Computed values

Crystal	Space group	Case	Functional	Result	experimental value
(11-20)-oriented rhombohedral InLiO2 surface	R-3m	9.5 Å film	GGA-PBE	computed direct gap Eg,dir 1.669 eV	-
monoclinic Pt3Se4Te2	C2/m	-	PBE+D3(BJ)	average distance d_avg from Te to the 3 nearest atoms 2.659 Å	-
Cd5SSe2Te2	Cm	-	Stillinger-Weber (force field)	shear modulus (VRH average) 26.25 GPa; E_VRH 66.83 GPa; highest phonon frequency at q = 0 for the cell used in the calculation 351.1 cm⁻¹; Hill-averaged Poisson ratio 0.273; aggregate compressional wave velocity VP 3.847 km/s; transverse sound velocity vt of the polycrystalline aggregate 2.149 km/s	-
trigonal Al3As2InN2	P3m1	-	MACE-MPA-0 (machine-learned potential)	bulk modulus B0 90 GPa	-
orthorhombic GeO8Si2Sn	Immm	tin-site tantalum, 1 in 4	TPSS	M_tot per cell 0.926 μB; maximum site-projected spin moment 0.585 μB	-
SnSiC2	R3m	-	PET-OMat-S (machine-learned potential)	shear modulus (VRH average) 117.6 GPa; E_VRH 282.1 GPa; stiffness matrix element C11 322.8 GPa; stiffness matrix element C12 75.52 GPa; stiffness matrix element C13 57.74 GPa; stiffness matrix element C33 383.1 GPa	-
WMoS2Se2	Pm	-	r²SCAN+D3(BJ)	unit cell dimension a 5.608 Å; cell length b 3.237 Å; cell length c 6.600 Å; ρ_calc 7.253 g/cc; average nearest-neighbor distance 2.444 Å; β angle of the conventional unit cell 106.5 °	-
elpasolite (AlF6K2Na)	-	-	r²SCAN+D3(BJ)-ATM	atomic volume 13.1 Å3/atom	volume 13.36 Å³/atom (diffraction)
(110)-oriented L10 IrV surface	P4/mmm	11.5 Å film	GGA-PBEsol	surface energy γ 3.31 J/m2	-
(100)-oriented orthorhombic CdHgTe3Zn surface	Imm2	4.5 Å film	HSE06@PBE	computed energy gap 2.33 eV	-
monoclinic Bi2In2Ni3	C2/m	-	GGA-PBEsol	density of electronic states g(E) within roughly 0.2 eV on either side of the Fermi level 0.532 states/eV per atom	-
(11-20)-oriented rhombohedral PbSrTe2 surface	R-3m	7.1 Å film	GGA-PBEsol	valence band maximum below the vacuum level 4.03 eV	-